Simulation summary

Calculations on A-type yttrium oxide (under biaxial strain of +0.5% in the (0001) plane) with PET-OMat-S (machine-learned potential) yield an atomic volume of 13.8 Å3/atom. When unstrained Y2O3 (Ia-3) is measured, the volume is 14.91 Å³/atom (diffraction).
Calculations on GeSi3O8 (C2) (-1% biaxial strain in the (100) plane) with PET-OMat-S+D3(BJ) (machine-learned potential) yield an atomic volume of 13.7 Å3/atom.